When BaSrMnO4 (space group I4mm) is calculated with DFT-HSE06, the volume is 13.6 Å³ per atom.
We ran PET-OMat-S (machine-learned potential) on Cu6AlGe (space group P4/mmm) and found that its volume is 12.6 Å³ per atom.
We ran DFT-PBEsol on Fe3Ir2PdNi6 (space group Pmm2) (+2.4% biaxial strain in the (001) plane) and found that its volume is 11.9 Å³ per atom.
When wolframite-type magnesium tungstate (-1% [010] uniaxial strain) is calculated with DFT-HSE06, the volume is 10.9 Å³ per atom. Experiment gives unstrained MgWO4 (P2/c) a volume of 10.98 Å³/atom (diffraction).
We ran rVV10 on C6HI2N3O6 (space group C2) and found that its volume is 14.9 Å³ per atom.
We ran DFT-PBEsol on Li8Ge (space group I4/mmm) and found that its volume is 17.4 Å³ per atom.
We ran HSE06+D3 on CS2 (space group Pbcn) and found that its volume is 30.3 Å³ per atom.
When CaGa2SSe3 (space group P1) is calculated with DFT-PBEsol, the volume is 24.9 Å³ per atom.
When gallium antimonide (GaSb) is calculated with SCAN, the volume is 28.4 Å³ per atom.
We ran rVV10 on C14H18Au2Cl4N2 (space group C2/m) (+0.75% biaxial strain in the (001) plane) and found that its volume is 11.2 Å³ per atom. Experiment gives unstrained C14H18Au2Cl4N2 (C2/m) a volume of 11.88 Å³/atom (298 K, diffraction).
When FeCoGa (space group P6_3/mmc) is calculated with DFT-r2SCAN, the volume is 12.1 Å³ per atom.
We ran DFT-r2SCAN on Rb2NiF5 (space group P4/mmm) ((100)-layered antiferromagnetic order) and found that its volume is 17.9 Å³ per atom.
We ran MACE-MPA-0 (machine-learned potential) on Ni2CoAl4 (space group P4/mmm) and found that its volume is 13.3 Å³ per atom.
We ran DFT-PBEsol on Sc2LiGa2 (space group P4/mbm) and found that its volume is 18.7 Å³ per atom.
We ran DFT-r2SCAN on rocksalt indium nitride (space group Fm-3m) and found that its volume is 12.7 Å³ per atom. In experiments on InN (P63mc), the volume is 15.39 Å³/atom (diffraction).
When Zr3Co3Zn2Hg (space group Amm2) (-3% equibiaxial strain in (001)) is calculated with DFT-r2SCAN (remark: doubtful), the volume is 15.7 Å³ per atom.
We ran DFT-PBEsol on Cu3AgNb4O12 (space group P1) and found that its volume is 11.1 Å³ per atom.
When inverse perovskite Sc3InN (under 4.5 GPa) is calculated with PET-OMAD-S (machine-learned potential), the volume is 16.6 Å³ per atom. As measured, Sc3InN (Pm-3m) at ambient pressure has a volume of 17.60 Å³/atom (diffraction).
When Sc2Co3Sn2 (space group R3m) is calculated with PET-OMat-S (machine-learned potential), the volume is 16.7 Å³ per atom.
We ran DFT (LDA) on Ba2ZnMoO6 (space group Fm-3m) and found that its volume is 12.8 Å³ per atom.
We ran rev-vdW-DF2 on NOClF4 (space group I4cm) (at 1 GPa) and found that its volume is 13.8 Å³ per atom.
When Sr2Ca3Pt2 (space group C2/m) is calculated with DFT-PBEsol, the volume is 30.0 Å³ per atom.
When TaCo4Al5 (space group P4/mmm) is calculated with r2SCAN+rVV10, the volume is 12.2 Å³ per atom.
We ran DFT-PBEsol on ZrHg2Sb (space group I-4m2) and found that its volume is 21.7 Å³ per atom.
We ran MACE-MPA-0 (machine-learned potential) on Cu2Ag6In (space group Immm) and found that its volume is 17.2 Å³ per atom.
When C3H6N8 (space group P-1) is calculated with BEEF-vdW, the volume is 9.5 Å³ per atom. When C3H6N8 (P-1) is measured, the volume is 8.57 Å³/atom (150 K, diffraction).
When Mn2Fe4PtNi5 (space group Pmm2) is calculated with DFT-PBEsol, the volume is 11.3 Å³ per atom.
When silicon ditelluride (SiTe2) (space group I4/mcm) (under 3 GPa) is calculated with DFT-HSE06, the volume is 24.4 Å³ per atom.
When Ta12Os3Ru (space group I4/mmm) is calculated with MACE-MPA-0 (machine-learned potential), the volume is 17.1 Å³ per atom.
We ran DFT-HSE06 on MgHg2S3 (space group Cc) (+1.2% uniaxial strain along [010]) and found that its volume is 24.9 Å³ per atom.
We ran DFT-r2SCAN on Pb3ZnS4 (space group Pmn2_1) and found that its volume is 25.4 Å³ per atom.
We ran HISS on Ba2IrO6 (space group Fm-3m) and found that its volume is 15.0 Å³ per atom.